monoclinic CaLa$_{5}$Se$_{6}$ (space group C2/m) by r2SCAN+rVV10 => volume 28 A^3/atom
rhombohedral Ti$_{5}$C$_{3}$As$_{2}$ (space group R$\bar{3}$m) by r2SCAN meta-GGA => volume 13 A^3/atom
tetragonal SrPtSnSi$_{2}$ (space group I4mm) by r2SCAN meta-GGA => volume 21 A^3/atom
monoclinic C$_{28}$H$_{32}$CdO$_{9}$ (space group C2) by r2SCAN+rVV10 => volume 9 A^3/atom; vs observed: volume 9.73 Å³/atom (295 K, diffraction)
hexagonal Ac$_{2}$Zn$_{6}$Si$_{3}$ (space group P$\bar{6}$2m) by r2SCAN meta-GGA => volume 20 A^3/atom
monoclinic Rb$_{3}$YPu$_{2}$Se$_{6}$ (space group C2/m) by r2SCAN+rVV10 => volume 31 A^3/atom
tetragonal Fe$_{4}$Pd$_{15}$Sb (space group P4/mmm) by r2SCAN meta-GGA => volume 15 A^3/atom
TmFeO3 (space group Pnma) by r2SCAN+U => volume 11 A^3/atom; vs observed: volume 11.10 Å³/atom (diffraction)
YCu4In6 (space group I-42m) by r2SCAN meta-GGA => volume 20 A^3/atom
hexagonal BTe$_{3}$O$_{3}$F$_{15}$ (space group P6$_{3}$/m) by r2SCAN+rVV10 => volume 14 A^3/atom; vs observed: volume 15.40 Å³/atom (diffraction)
rhombohedral TlPbF$_{3}$ (space group R3c) by r2SCAN meta-GGA => volume 20 A^3/atom
monoclinic YbThGe$_{2}$O$_{7}$ (space group C2) by r2SCAN meta-GGA => volume 15 A^3/atom
rhombohedral Ba$_{5}$H$_{4}$S$_{2}$ (space group R$\bar{3}$m) by r2SCAN+rVV10 => volume 28 A^3/atom
tetragonal HfPd$_{9}$Zn$_{2}$ (space group P4/mmm) by r2SCAN meta-GGA => volume 15 A^3/atom
orthorhombic Ba$_{2}$LuInS$_{5}$ (space group Cmc2$_{1}$) by r2SCAN+rVV10 => volume 26 A^3/atom
monoclinic Ti$_{3}$CSe$_{3}$ (space group P2$_{1}$/m) by r2SCAN meta-GGA => volume 17 A^3/atom
monoclinic Rb$_{2}$TiPoSe$_{2}$ (space group C2/m) by r2SCAN+rVV10 => volume 37 A^3/atom
orthorhombic CuPtO$_{3}$ (space group Cmmm) by r2SCAN meta-GGA => volume 11 A^3/atom
orthorhombic Y$_{2}$CuTiS$_{5}$ (space group Cmc2$_{1}$) by r2SCAN meta-GGA => volume 19 A^3/atom
MgRhSb (space group F-43m) by r2SCAN meta-GGA => volume 20 A^3/atom
triclinic NiP$_{3}$O$_{9}$ (space group P$\bar{1}$) by r2SCAN+U => volume 12 A^3/atom
Ni3Ir2Ga3 (space group Cmmm) by r2SCAN meta-GGA => volume 13 A^3/atom
Au5Ge2 (space group C2/c) by r2SCAN meta-GGA => volume 19 A^3/atom
orthorhombic Y$_{3}$Au$_{4}$Ge$_{2}$Si$_{2}$ (space group Immm) by r2SCAN meta-GGA => volume 19 A^3/atom
cubic Fe$_{2}$RhSn (space group F$\bar{4}$3m) by r2SCAN meta-GGA => volume 14 A^3/atom
triclinic C$_{26}$H$_{36}$N$_{4}$O$_{8}$Zn (space group P$\bar{1}$) by r2SCAN+rVV10 => volume 9 A^3/atom
Ni2TeSe (space group Amm2) by r2SCAN meta-GGA => volume 18 A^3/atom
monoclinic ZnFe$_{3}$(P$_{2}$O$_{7}$)$_{2}$ (space group P2$_{1}$/c) by r2SCAN+U => volume 11 A^3/atom
hexagonal CaPd$_{2}$B (space group P6$_{2}$22) by r2SCAN meta-GGA => volume 16 A^3/atom
trigonal KCdAsCl$_{6}$ (space group P312) by r2SCAN+rVV10 => volume 28 A^3/atom
tetragonal Sc$_{2}$Ti$_{2}$O$_{5}$S$_{2}$ (space group I4/mmm) by r2SCAN meta-GGA => volume 14 A^3/atom
tetragonal Li$_{2}$SrUF$_{8}$ (space group I$\bar{4}$) by r2SCAN+U => volume 13 A^3/atom